ZrCuTlSe3 (Cmcm, No. 63), temperature: 300
functional: Boltzmann equation in r²SCAN
direction-averaged lattice contribution to the thermal conductivity at room temperature from Boltzmann transport theory at the r2SCAN level: 1.04 W/m-K
experimental value: thermal conductivity = 0.88 W/(m K) (295 K)

K3Na3As2 (P21/m), temperature: 300
functional: Boltzmann equation in r²SCAN+rVV10
direction-averaged lattice contribution to the thermal conductivity at room temperature from Boltzmann transport theory at the r2SCAN level: 0.76 W/m-K

Li2GeS3 (Cmc21), temperature: 300
functional: Boltzmann equation in r²SCAN
direction-averaged lattice contribution to the thermal conductivity at room temperature from Boltzmann transport theory at the r2SCAN level: 8.54 W/m-K

Hf2N2Se (P63/mmc, No. 194), temperature: 300
functional: Boltzmann equation in r²SCAN+rVV10
direction-averaged lattice contribution to the thermal conductivity at room temperature from Boltzmann transport theory at the r2SCAN level: 18.48 W/m-K

HfSe3 (P21/m, No. 11)
functional: Boltzmann equation in r²SCAN+D4
direction-averaged lattice contribution to the thermal conductivity at room temperature from Boltzmann transport theory at the r2SCAN level: 4.36 W/m-K

Cu2LaTl3S4 (C2/m, No. 12), temperature: 300
functional: Boltzmann equation in r²SCAN+rVV10
direction-averaged lattice contribution to the thermal conductivity at room temperature from Boltzmann transport theory at the r2SCAN level: 0.49 W/m-K

antifluorite K2O, temperature: 300
functional: Boltzmann equation in r²SCAN
direction-averaged lattice contribution to the thermal conductivity at room temperature from Boltzmann transport theory at the r2SCAN level: 3.88 W/m-K
minimum over directions of the lattice thermal conductivity κ_l at room temperature from r2SCAN Boltzmann transport: 3.88 W/m-K
lattice thermal conductivity anisotropy ratio κ_max/κ_min at room temperature (BTE, r2SCAN): 1.00

Mo2ZnLi2N4 (P63mc, No. 186), temperature: 300
functional: Boltzmann equation in r²SCAN
direction-averaged lattice contribution to the thermal conductivity at room temperature from Boltzmann transport theory at the r2SCAN level: 14.45 W/m-K
κ_lat along the lowest-conductivity axis (T = 300 K, r²SCAN): 1.70 W/m-K
r2SCAN anisotropy ratio (max/min) of the lattice thermal conductivity κ_L at room temperature: 12.3
mean relative phonon linewidth at room temperature (r2SCAN): 0.9 %
relative coherence contribution to the lattice thermal conductivity at room temperature (BTE, r2SCAN): 2 %

cubic ZnLiSb, temperature: 300, grain: 50
functional: Boltzmann equation in r²SCAN
direction-averaged lattice contribution to the thermal conductivity at room temperature from Boltzmann transport theory at the r2SCAN level: 4.54 W/m-K
lattice thermal conductivity κ_L at room temperature with 50 nm grains (r2SCAN): 3.1 W/m-K

LuSBr (Pbcn), temperature: 300
functional: Boltzmann equation in r²SCAN+D4
direction-averaged lattice contribution to the thermal conductivity at room temperature from Boltzmann transport theory at the r2SCAN level: 3.24 W/m-K
minimum over directions of the lattice thermal conductivity κ_l at room temperature from r2SCAN Boltzmann transport: 0.24 W/m-K
lattice thermal conductivity anisotropy ratio κ_max/κ_min at room temperature (BTE, r2SCAN): 19.93
r2SCAN Boltzmann-equation mean phonon linewidth relative to frequency at room temperature: 2.5 %
relative coherence contribution to the lattice thermal conductivity at room temperature (BTE, r2SCAN): 9 %

Pd3P2S8 (P-3m1, No. 164)
functional: Boltzmann equation in r²SCAN+rVV10
direction-averaged lattice contribution to the thermal conductivity at room temperature from Boltzmann transport theory at the r2SCAN level: 2.79 W/m-K

tetragonal rutile SnO2, temperature: 300
functional: Boltzmann equation in r²SCAN
direction-averaged lattice contribution to the thermal conductivity at room temperature from Boltzmann transport theory at the r2SCAN level: 46.14 W/m-K
experimental value: thermal conductivity = 0.311 W/(cm K) (ceramic, 315 K, 98 wt% SnO2, bulk density 6.5 g/cm3)

RhF3 (R-3c, No. 167), temperature: 300
functional: Boltzmann equation in r²SCAN
direction-averaged lattice contribution to the thermal conductivity at room temperature from Boltzmann transport theory at the r2SCAN level: 26.35 W/m-K

Er4Pb4SrSe11 (C2/m, No. 12), temperature: 300
functional: Boltzmann equation in r²SCAN
direction-averaged lattice contribution to the thermal conductivity at room temperature from Boltzmann transport theory at the r2SCAN level: 0.82 W/m-K
minimum over directions of the lattice thermal conductivity κ_l at room temperature from r2SCAN Boltzmann transport: 0.52 W/m-K
lattice thermal conductivity anisotropy ratio κ_max/κ_min at room temperature (BTE, r2SCAN): 2.45
r2SCAN Boltzmann-equation mean phonon linewidth relative to frequency at room temperature: 3.1 %
relative coherence contribution to the lattice thermal conductivity at room temperature (BTE, r2SCAN): 20 %

Ga2MgAs2Se2S2 (P-3m1, No. 164), temperature: 300
functional: Boltzmann equation in r²SCAN+rVV10
direction-averaged lattice contribution to the thermal conductivity at room temperature from Boltzmann transport theory at the r2SCAN level: 17.11 W/m-K
minimum over directions of the lattice thermal conductivity κ_l at room temperature from r2SCAN Boltzmann transport: 0.77 W/m-K
κ_lat anisotropy (most conductive over least conductive direction) at room temperature in r2SCAN with a dispersion correction: 32.9
r2SCAN+vdW average phonon linewidth-to-frequency ratio at room temperature: 0.9 %
relative coherence contribution to the lattice thermal conductivity at room temperature (BTE, r2SCAN): 1 %

IrI2Cl (C2/m, No. 12)
functional: Boltzmann equation in r²SCAN+rVV10
direction-averaged lattice contribution to the thermal conductivity at room temperature from Boltzmann transport theory at the r2SCAN level: 5.24 W/m-K
minimum over directions of the lattice thermal conductivity κ_l at room temperature from r2SCAN Boltzmann transport: 1.05 W/m-K
relative coherence contribution to the lattice thermal conductivity at room temperature (BTE, r2SCAN): 1 %